r²SCAN run on Sc3InO (space group Pm-3m) (remark: without LO-TO splitting) finished: highest zone-center phonon = 451 cm-1
LDA run on rhombohedral Au3TaSSe3 (space group R3m, no. 160) (remark: without LO-TO splitting) finished: highest zone-center phonon = 363 cm-1
HSE run on hexagonal ZrNbSiC (space group P-6m2, no. 187) (remark: without LO-TO splitting) finished: highest zone-center phonon = 608 cm-1
HSE run on hexagonal TiPtGa (space group P6_3/mmc, no. 194) (remark: without LO-TO splitting) finished: highest zone-center phonon = 285 cm-1
HSE run on cubic Ba4Zr3PbO12 (space group Im-3m, no. 229), +1.6% uniaxial strain along [111], other dimensions held (remark: without LO-TO splitting) finished: highest zone-center phonon = 752 cm-1
r²SCAN run on Li2Hg2PSb (space group R3m), -0.5% uniaxial strain along [1-100] (remark: without LO-TO splitting) finished: highest zone-center phonon = 294 cm-1
PET-OMAD-S (machine-learned potential) run on Ga7NP6 (space group I-4m2) (remark: without LO-TO splitting) finished: highest zone-center phonon = 465 cm-1
PET-MAD-S 1.6+D3(BJ) (machine-learned potential) run on BTe (space group P-3m1) (remark: without LO-TO splitting) finished: highest zone-center phonon = 953 cm-1
r²SCAN run on monoclinic ordered In0.5Ga0.5P (space group Cm, no. 8) (remark: without LO-TO splitting) finished: highest zone-center phonon = 357 cm-1 [measured: In0.5Ga0.5P (alloy, F-43m): highest zone-centre phonon 372 cm⁻¹ (infrared transmission)]
GGA-PBEsol run on monoclinic HgSn2ZnSe4 (space group C2/m, no. 12) (remark: without LO-TO splitting) finished: highest zone-center phonon = 159 cm-1
r²SCAN run on rhombohedral NaLi2BiCl6 (space group R3, no. 146) (remark: without LO-TO splitting) finished: highest zone-center phonon = 272 cm-1
r²SCAN run on B3 BeS, -2% uniaxial strain along [110] (remark: without LO-TO splitting) finished: highest zone-center phonon = 574 cm-1
GGA-PBEsol run on orthorhombic CsRbCaBrI3 (space group Imm2, no. 44) (remark: without LO-TO splitting) finished: highest zone-center phonon = 217 cm-1
GFN1-xTB (tight binding) run on cubic RuIr7 (space group Fm-3m, no. 225) (remark: without LO-TO splitting) finished: highest zone-center phonon = 126 cm-1
r²SCAN run on tetragonal NiAgIn4 (space group P4/mmm, no. 123), at 6 GPa (remark: without LO-TO splitting) finished: highest zone-center phonon = 215 cm-1
PBE0+SOC run on rhombohedral Cd3Zn2S4Se (space group R3m, no. 160) (remark: without LO-TO splitting) finished: highest zone-center phonon = 332 cm-1
GGA-PBEsol run on scheelite-type ZrGeO4, +0.8% biaxial strain in the (100) plane (remark: without LO-TO splitting) finished: highest zone-center phonon = 759 cm-1 [measured: unstrained ZrGeO4 (I41/a): highest zone-centre phonon 802 cm⁻¹ (powder, Raman spectroscopy)]
HISS run on hexagonal BaZnSi (space group P6_3/mmc, no. 194) (remark: without LO-TO splitting) finished: highest zone-center phonon = 271 cm-1
r2SCAN+D3(BJ)-ATM run on cubic Ca4Po3Te (space group Pm-3m, no. 221), +3.6% biaxial strain in the (001) plane (remark: without LO-TO splitting) finished: highest zone-center phonon = 175 cm-1
GGA-PBEsol run on tetragonal AgIr7 (space group P4/mmm, no. 123), -1.5% biaxial strain in the (110) plane, other dimensions held (remark: without LO-TO splitting) finished: highest zone-center phonon = 225 cm-1
GGA-PBEsol run on trigonal TlCdRhCl6 (space group P312, no. 149), +1% biaxial strain in the (10-10) plane (remark: without LO-TO splitting) finished: highest zone-center phonon = 321 cm-1
GGA-PBEsol run on trigonal BaMgCu2P2 (space group P-3m1, no. 164), -0.5% biaxial strain in the (11-20) plane (remark: without LO-TO splitting) finished: highest zone-center phonon = 286 cm-1
SevenNet-0 (machine-learned potential) run on orthorhombic In3GaP3As (space group Amm2, no. 38), +3% biaxial strain in the (001) plane, other dimensions held (remark: without LO-TO splitting) finished: highest zone-center phonon = 296 cm-1
SevenNet-0 (machine-learned potential) run on monoclinic LiBaBO3 (space group C2/m, no. 12) (remark: without LO-TO splitting) finished: highest zone-center phonon = 1174 cm-1